Compound  Space group  Case  Theory  Remark  Result  measured
BaSrSi₄  P2/m  -  PBEsol  -  a 5.129 Å; lattice constant b 4.008 Å; lattice constant c 6.946 Å; ρ_calc 3.923 g cm⁻³; mean NN distance 2.662 Å; lattice angle β of the conventional cell 90.21 deg  -
Ba₂OBr₂  Ibam  -  PBE  doubtful: it includes the strain energy of another functional's geometry  heat of formation -2.49 eV/atom  -
Ca₄AlBi  P4mm  -  PBE  -  average DOS within approximately ±0.2 eV of the Fermi level 0.727 states/eV per atom  -
GeSi7  R3m  -  PBEsol  -  calculated E_g (direct) 1.317 eV  -
MgPdF₄  Cmmm  (010) plane strained biaxially by +1%  PW91  -  average DOS within approximately ±0.2 eV of the Fermi level 0.828 states/eV per atom; strain energy 1.782 meV atom⁻¹; mean biaxial stress (tension positive) 1.919 GPa  -
magnesium fluoride (MgF₂)  Pa3̄  external pressure of 20 GPa  HSE06  -  calculated VBM–CBM gap 10.49 eV  MgF2 (P42/mnm) at ambient pressure: band gap 12.0 eV
wurtzite InN  P63mc  -  SCAN  -  volume per atom 15.6 Å³ per atom  volume 15.39 Å³/atom (diffraction)
Cu3AsS4  Pmn21  -  r2SCAN  -  calculated E_g (direct) 0.212 eV  smallest direct gap 1.44 eV (optical and photocurrent spectra)
La₂CoNiTe₆  R3̄  -  MACE-MPA-0 (machine-learned potential)  without LO-TO splitting  highest optical phonon frequency at Γ 162 cm⁻¹  -
Al3InN4  P-43m  P-43m order  SevenNet-l3i5+D3(BJ) (machine-learned potential)  -  volume per atom 11.5 Å³ per atom  -
K₂SbNbO₆  Pmm2  (100) plane strained biaxially by -3%  PBEsol  -  volume per atom 12.0 Å³ per atom  -
GeSi6  R3m  +2% biaxial strain in the (0001) plane  Tersoff (force field)  -  volume per atom 21.0 Å³ per atom  -
ScAlN2  Pna21  -  r2SCAN  -  total (electronic + ionic) dielectric constant 11.9  -
InGaN₂  Ima2  -  PBE  -  volume per atom 13.9 Å³ per atom  -
hcp lanthanum  -  -2.4% uniaxial deformation along [112̄0]  PBEsol  -  a 3.636 Å; lattice constant c 6.020 Å; ρ_calc 6.775 g cm⁻³; mean transverse normal strain 0.594 %  unstrained La (phase not stated): density 6.15 g/cm³ (293 K, one allotrope, not named)
BaCaHfZrO₆  Pmmm  external pressure of 3 GPa  PBEsol  -  calculated E_g (direct) 3.448 eV  -
KLiTa₂O₆  R3  (0001) plane strained biaxially by -2.4%  rev-vdW-DF2  doubtful  orientationally averaged effective hole mass (harmonic average) 2.241 m₀  -
rutile TiO2  P42/mnm  -  r2SCAN  without LO-TO splitting  highest optical phonon frequency at Γ 811 cm⁻¹  highest zone-centre phonon 826 cm⁻¹ (rutile, Raman)
Li₂TaNbO₆  R3  -  PBEsol  -  calculated VBM–CBM gap 3.48 eV  -
BaLaGaO4  I4mm  -  MACE-MPA-0+D3(BJ) (machine-learned potential)  -  volume per atom 14.2 Å³ per atom  BaLaGaO4 (P212121): volume 15.42 Å³/atom (diffraction)
TiMnFe₄  P6̄m2  -  PBE  doubtful  heat of formation -0.11 eV/atom  -
Ge₃Si₁₁  R3m  -  GFN1-xTB (tight binding)  -  lowest zone-center optical phonon frequency (negative if imaginary) 44.03 cm⁻¹  -
TaW₇  P2/m  -  PBEsol  -  heat of formation -0.05 eV/atom  -
thorium oxytelluride (ThOTe)  P4/nmm  -  WC  doubtful: the gap is so narrow that the bands may be crossed or inverted  calculated E_g (direct) 0.021 eV  optical gap 1.45 eV (at an unstated temperature, by optical absorption, on a single crystal)